Computed values

The (010) surface of Ge3Si (Pmm2) (13.0 Å film, hydrogen-capped) was studied in DFT (LDA), where its EA equals 3.34 eV. Within DFT-r2SCAN, Pd substituting for Si in β-Si3N4 (P63/m) (1 in 18) is found to have a total spin magnetic moment of the cell of 2 μ_B and a largest local spin magnetic moment μ_spin of 0.698 μ_B. Within DFT-HSE06, In1 Ir2 W1 (110) (P4/mmm, No. 123) (16.1 Å slab) is found to have an electronic DOS in a window of about ±0.2 eV centered on the Fermi energy of 0.381 states/eV per atom. Within r²SCAN+D3(BJ)-ATM, a sheet of CdI2 (R-3m) (2 layers) is found to have an ionisation energy of 6.63 eV. Within PBEsol+U, dicalcium cuprate (Immm, No. 71) is found to have an electronic DOS in a window of about ±0.4 eV centered on the Fermi energy of 0.126 states/eV per atom. Within DFT-r2SCAN, sigma-dinickel diphosphate (010) (14.7 Å slab) (remark: not the ground state) is found to have a calculated band-gap energy of 2.03 eV. A neutral S vacancy (2-fold site) in ThP2S6 (P42/m) (36-atom cell, from the pure elements) was studied in DFT-r2SCAN, where its energy of formation equals 1.33 eV. Within PET-OMat-S (machine-learned potential), Al4 Co5 W1 (P4/mmm, No. 123) is found to have a cell volume per atom of 11.9 A^3/atom. H substituting for O in α-Ga2O3 (R-3c) (1 in 24) was studied in DFT-r2SCAN, where its cell parameter a equals 5.015 angstrom, its lattice parameter c equals 13.50 angstrom, its mean dopant–neighbour distance over the 4 closest atoms equals 2.133 angstrom and its relative variation of the volume per atom equals 1.474 %. Within HISS, Al4 Ni1 (110) (I4/mmm, No. 139) (3.9 Å slab) (remark: doubtful: it includes the strain energy of another functional's geometry) is found to have a surface energy γ of 1.48 J/m². Within DFT (LDA), thallium monochloride (Fm-3m, No. 225) is found to have a calculated largest E_g near the Fermi energy of 1.845 eV and a calculated gap between the highest occupied and lowest unoccupied levels of 1.845 eV. Experimentally, TlCl (Pm-3m) has a band gap of 3.2 eV (single crystal, luminescence excitation spectra). Within HSEsol, neutral V_Sb in Ca5 Sb1 Zn2 (Fmmm, No. 69) (32 atoms per supercell) is found to have an electronic DOS in a window of about ±0.4 eV centered on the Fermi energy of 0.700 states/eV per atom.